Computed values

Crystal	Symmetry	Theory	Remark	Result	experiment
ZrMnN	P4/nmm, tetragonal	r2SCAN+rVV10	-	magnetic moment 0.00 μB/atom	-
GaTb3Ca2Si2	Cmcm, orthorhombic	r2SCAN	4f moments left out	magnetic moment 0.00 μB/atom	-
Y2Lu3P4	R-3m, rhombohedral	r2SCAN+rVV10	-	theoretical band gap 0.00 eV	-
Al5W2Ta8	Cmmm, orthorhombic	PBE	-	theoretical band gap 0.00 eV	-
Eu(N3)F	P4/nmm	r2SCAN	the magnetic order is undecided	magnetic moment 1.40 μB/atom	-
Ir3Cr	P63/mmc, hexagonal	PBE	-	largest atom-resolved magnetic moment 0.96 μ_B; saturation magnetic polarisation Js 0.13 T; absolute DOS spin polarization at EF 35 %; energy of the lowest non-ferromagnetic order relative to the ferromagnetic state 6 meV per magnetic atom	-
Mg2SiO4	Fd-3m	r2SCAN	-	cell volume per atom 9.3 Å³/atom	volume = 9.36 Å³/atom (diffraction)
TeBr2	P21/c	HSE06	-	theoretical band gap 1.45 eV	-
CoSO4	Cmcm, orthorhombic	r2SCAN+U	-	magnetic moment 0.00 μB/atom	-
Zr3Pd	I-42m	r2SCAN	-	density ρ 7.51 g/cc; cohesive energy per atom 5.62 eV/atom; D(EF) 0.95 per eV per atom	-
Al2Mg2Se5	C2, monoclinic	r2SCAN+rVV10	-	magnetic moment 0.00 μB/atom	-
ZrNbRe2	Fm-3m	r2SCAN	-	cell volume per atom 16.9 Å³/atom	-
hexagonal ε-NbN	-	PBE	-	bulk modulus B0 315 GPa	NbN (hexagonal epsilon, P63/mmc): bulk modulus = 373 GPa (ceramic, 300 K, ultrasonic measurements)
NdLi8C	I4/mmm, tetragonal	r2SCAN+rVV10	-	cell volume per atom 21.1 Å³/atom	-
Be2CuFe3Si2	P-4m2, tetragonal	r2SCAN	-	modulus of rigidity 103 GPa; Young's modulus (Y) 258 GPa	-
MoAs2	C2/m, monoclinic	r2SCAN	-	bulk modulus B0 150 GPa	-